Computed values

When the (101̄0) surface of hexagonal CdS (7.3 Å film) is calculated with GGA-PBE, the conduction band minimum below the vacuum level is 4.3 eV. Experiment gives CdS (P63mc) an electron affinity of 4.8 eV (single crystal, photoemission).
We ran RPBE+D3 on a 2D sheet of BiSbSe₃ (R3m) (2 layers) (remark: doubtful) and found that its VBM depth below vacuum is 5.3 eV.
When LaPtGa (P6̄2m) is calculated with PET-MAD-S 1.6 (machine-learned potential), the G_VRH is 27.19 GPa, the Young's modulus (Voigt–Reuss–Hill average) is 73.50 GPa, the c11 is 100.3 GPa, the c12 is 62.58 GPa, the c13 is 73.00 GPa and the c33 is 142.8 GPa.
We ran GGA-PBE on LiFeF₄ (Cmmm) (remark: not the ground state) and found that its average volume per atom is 11 Å^3/atom.
We ran SevenNet-l3i5 (machine-learned potential) on neutral Ni on the B site (Ni_B) (site 3 of 4) in FeCoNi₂B₄ (Pm) (32-atom cell, from the pure elements) and found that its ΔEf is 1.8 eV.
When the (100) surface of rutile SnO₂ (7.2 Å film) is calculated with HSE06@PBE, the computed Eg (direct) is 3.320 eV. As measured, SnO2 (P42/mnm) has a band gap of 3.6 eV (n-type).
When Ir₃Rh (C2/m) is calculated with r2SCAN meta-GGA, the near-Fermi-level density of states (DOS, window half-width ≈ 0.2 eV) is 0.919 states/eV per atom and the Fermi-surface average of vF is 5.931 10⁵ m/s.
We ran GGA-PBEsol on Ti₃MoN₂ (Imm2) and found that its near-Fermi-level density of states (DOS, window half-width ≈ 0.2 eV) is 0.686 states/eV per atom.
When a sheet of WMoS2Se2 (Cm) (2 layers) is calculated with DFT-LDA, the computed energy band gap is 1.1 eV. In experiments on WMoS2Se2 (alloy, P63/mmc), the optical gap is 1.74 eV (nanostructure, UV-Vis absorbance).
When the (001) surface of YP (Fm-3m) (16.8 Å film) is calculated with GGA-PBEsol, the computed energy band gap is 0.0 eV. Experiment gives bulk YP (Fm-3m) a band gap of 1.0 eV.
When Au₃AgCu₂Sn₂ (Pm) is calculated with revPBE+SOC, the near-Fermi-level density of states (DOS, window half-width ≈ 0.4 eV) is 0.296 states/eV per atom.
When Al₂In₂Sb₃N (Cmm2) is calculated with GGA-PBE, the heat of formation is 0.0 eV/atom.